Computed values

Experiment gives TiFe2 (P63/mmc) a volume of 12.89 Å³/atom (diffraction). Calculations on C14 Laves phase TiFe2 (P63/mmc) with PBE (remark: doubtful) yield a volume of 12.7 Å³ per atom.
With LDA, we obtain for Pb3C2Ge (I-4m2) a volume of 20.7 Å³ per atom.
With PBEsol, we obtain for SnSi3 (P3m1) a volume of 23.3 Å³ per atom.
In experiments on GdNiSn (Pnma), the volume is 20.76 Å³/atom (diffraction). With PBE+U, we obtain for GdNiSn (Pnma) a volume of 21.0 Å³ per atom.
With PBE, we obtain for Ni2BiSb (P-6m2) a volume of 18.8 Å³ per atom.
Calculations on ZrMnSi (Pnma) (no spin) with PBEsol yield a volume of 14.8 Å³ per atom.
Calculations on SnSi3Ge4 (P-43m) ((001) plane strained biaxially by -2%) with GFN1-xTB (tight binding) yield a volume of 23.6 Å³ per atom.
Experimentally, SrBr2 (P4/n) has a volume of 32.08 Å³/atom (diffraction). Calculations on SrBr2 (P42/mnm) with vdW-DF-C09 yield a volume of 36.8 Å³ per atom.